Simulation summary

Crystal  Space group  System  Theory  Remark  Result  experimental value
YAgS2  C2  -  PET-OMAD-S (machine-learned potential)  -  atomic volume 21.2 Å³ per atom  -
scheelite-type CaWO₄  -  -  r²SCAN  -  lowest Γ-point phonon frequency excluding acoustic modes (imaginary reported as negative) 84.74 1/cm  -
Sc3AsS2  C2/m  -  BEEF-vdW  -  atomic volume 18.9 Å³ per atom  -
TaMoInC  P6̄m2, #187  -  r²SCAN  -  E_form -0.27 eV/atom  -
CoGe₂  Fm3̄m, #225  -  HSE06  doubtful: it includes the strain energy of another functional's geometry  E − E(I4/mcm) -55.73 meV/atom  -
AcAgOSe  P4/nmm, #129  (110)-plane biaxial strain: +1.5%, cell clamped out of plane  LDA  -  strain energy 4.487 meV/atom; mean in-plane stress σ∥ (positive = tensile) 2.473 GPa  -
VCrW  Fmm2, #42  -  SevenNet-0 (machine-learned potential)  -  maximum zone-centre vibrational frequency of the computational cell 226.0 1/cm; mixing energy relative to V₂W and Cr₂W in the I4/mmm structure -39.80 meV/atom  -
GaAl₂P₃  Imm2, #44  -  HSE06  -  atomic volume 20.4 Å³ per atom  -
Ta2NbRu  P4/mmm  -2.25% biaxial strain in the (100) plane  HSE06  -  computed band gap 0.00 eV  -
B₅N₄As  Imm2, #44  -  r²SCAN  -  atomic volume 7.2 Å³ per atom  -
In₂ZrF₆  P3̄m1, #164  -  rVV10  -  average electron effective mass 0.59 mₑ  -
Ca2CdI2Br4  C2/m  -  r2SCAN+D3(BJ)  -  ρ_calc 4.141 g cm⁻³; average distance from each atom to its closest neighbor 2.876 angstrom; unit-cell edge length a 15.09 angstrom; b 4.264 angstrom; c lattice constant 9.819 angstrom; lattice parameter β (conventional cell) 103.6 °  -
ordered KSbS₀.₅Se₁.₅  P1, #1  -  r²SCAN  -  hole eff. mass (directional harmonic avg.) 1.078 mₑ  -
Be₂Si₂Bi₃Sb  C2, #5  -  HSE06  -  atomic volume 26.2 Å³ per atom  -
Pt₂Cu₅Ni  I4/mmm, #139  biaxially strained by +1% in the (100) plane  r2SCAN+SOC  -  computed band gap 0.00 eV  -
PbZnO2  Pnma  at 8 GPa  PET-OMat-S+D3(BJ) (machine-learned potential)  -  atomic volume 13.2 Å³ per atom  -
full-Heusler CrFe₂Ga  -  -  AM05  without LO-TO splitting  top zone-centre optical mode 291 1/cm  -
Zr6AgGa  Pm-3  -  LDA  -  DOS within ~0.2 eV of EF 0.957 states/eV per atom  -
CoB  P6₃/mmc, #194  -  r²SCAN  -  atomic volume 8.0 Å³ per atom  CoB (Pnma): volume 7.86 Å³/atom (diffraction)
Gd₃KNa₂S₆  C2/m, #12  -  PBEsol  without LO-TO splitting  top zone-centre optical mode 268 1/cm  -
ZnTiN₂  I4̄2d, #122  -  HSE06  -  computed band gap 2.75 eV  -
ZrHfNbN3  P3m1  -0.75% biaxial strain in the (0001) plane  PET-OMat-S (machine-learned potential)  without LO-TO splitting  top zone-centre optical mode 523 1/cm  -
HfSnPtSeS5  P1  -  r²SCAN  doubtful: it includes the strain energy of another functional's geometry  mixing energy relative to HfSnPtS₆ and HfSnPtSe₆ in the P312 structure -1.199 meV/atom  -
Ba2Ag2S2Se  C2/m  -  PBEsol  -  lowest Γ-point phonon frequency excluding acoustic modes (imaginary reported as negative) 54.67 1/cm  -